We ran r2SCAN+SOC on LaCoIr in Imma, No. 74 (at 20 GPa) and found that its density of states within about 0.2 eV of the Fermi level is 0.781 states/eV per atom.
When Ti2NiAl3 in R-3m is calculated with MACE-MPA-0 (machine-learned potential), the shear modulus (Hill average) is 77.68 GPa, the Young's modulus (Hill average) is 194.2 GPa, the elastic constant C11 is 228.6 GPa, the elastic constant C12 is 68.77 GPa, the elastic constant C13 is 82.34 GPa and the elastic constant C33 is 244.8 GPa.
We ran DFT-PBEsol on KBaSb in F-43m, No. 216 and found that its calculated smallest direct gap is 1.325 eV.
When LaFePdSb2 in P4/nmm is calculated with SevenNet-0 (machine-learned potential), the formation energy is -0.66 eV/atom.
When Nb6C in P-31m, No. 162 is calculated with DFT-HSE06, the calculated band gap is 0.00 eV.
When Ta3W2Nb3 in Imm2, No. 44 (at 4 GPa) is calculated with PET-OMat-S (machine-learned potential), the volume is 17.3 Å³/atom.
As measured, RbTiPO5 (orthorhombic, Pna21) at ambient pressure has a static permittivity of 13 (single crystal, effective value). When RbTiPO5 in Pna21 (at 5 GPa) is calculated with DFT-PBEsol, the static dielectric constant is 18.4.
When BaPd2Ga in Pmmn, No. 59 is calculated with DFT-r2SCAN, the lattice constant a is 4.366 Å, the lattice constant b is 7.035 Å, the lattice constant c is 6.164 Å, the density is 7.367 g/cm³ and the mean distance to the nearest neighbour is 2.752 Å.
We ran LDA+SOC on YCdAsO in P4/nmm, No. 129 and found that its mean electron effective mass is 0.13 m_e.
When C12H12N2Te2 in P-1, No. 2 (at 4 GPa) is calculated with HSE06+D3(BJ), the calculated smallest direct gap is 1.870 eV and the hole mass (harmonic mean over directions) is 0.820 m_e.
When PbSnS2 in Amm2, No. 38 (+0.5% biaxial strain in the (001) plane) is calculated with DFT (LDA) (remark: doubtful), the hole mass (harmonic mean over directions) is 0.156 m_e.
When unstrained NbSe2 (P-6m2) is measured, the band gap is 0 eV (a metal, no gap). We ran GFN1-xTB (tight binding) on NbSe2 in P63/mmc, No. 194 (-1.5% uniaxial strain along [1-100]) and found that its calculated band gap is 0.00 eV.
When NbMoCo8Al2 in P3m1, No. 156 is calculated with DFT-PBEsol, the calculated band gap is 0.00 eV.
In experiments on unstrained SrBiO3 (P21/c), the volume is 15.38 Å³/atom (diffraction). When SrBiO3 in P21/c (+1.5% biaxial strain in the (010) plane) is calculated with PET-OMAD-S (machine-learned potential), the volume is 15.6 Å³/atom.
We ran DFT-PBEsol on Ti5Pt in C2/m (on the lattice of V5Pt) and found that its density of states within about 0.2 eV of the Fermi level is 1.477 states/eV per atom, its shear modulus (Hill average) is 39.26 GPa, its Young's modulus (Hill average) is 112.2 GPa, its Poisson's ratio (Hill average) is 0.428, its longitudinal speed of sound in a polycrystal is 5.861 km/s and its transverse speed of sound in a polycrystal is 2.075 km/s.
We ran DFT-r2SCAN on RuAl2 in I4/mmm, No. 139 (+1.5% biaxial strain in the (100) plane) and found that its volume is 14.0 Å³/atom.
When Sr3B2O6 in R-3c is calculated with DFT-r2SCAN, the shear modulus (Hill average) is 29.89 GPa, the Young's modulus (Hill average) is 80.03 GPa, the elastic constant C11 is 198.8 GPa, the elastic constant C12 is 105.7 GPa and the elastic constant C13 is 42.09 GPa.
We ran OFR2 on Cu3BiS4 in I-42m, No. 121 and found that its calculated band gap is 0.00 eV.
When Na2MgGeS4 in I-42m, No. 121 is calculated with PET-MAD-S 1.6+D3(BJ) (machine-learned potential), the volume is 19.9 Å³/atom.
When TiVRh in P2/c, No. 13 (at 20 GPa) is calculated with DFT-HSE06, the calculated band gap is 0.00 eV.
When Mn3Co4Al in Cmmm, No. 65 (Cmmm order with 33% unlike pairs) is calculated with DFT-PBEsol, the density of states within about 0.4 eV of the Fermi level is 0.691 states/eV per atom, the spin polarisation near the Fermi level is 73.03 %, the largest spin moment on one atom is 2.690 μB and the energy relative to the I4/mmm order is 12.59 meV/atom.
We ran PBEsol+D3(BJ) on Hg2Mg2S3Te in P4mm, No. 99 and found that its density of states within about 0.2 eV of the Fermi level is 0.179 states/eV per atom.
When SrPtGa6 in P4/mmm, No. 123 is calculated with DFT-HSE06, the calculated band gap is 0.00 eV.
When SnZn4O5 in Immm, No. 71 is calculated with DFT-PBEsol, the volume is 11.0 Å³/atom.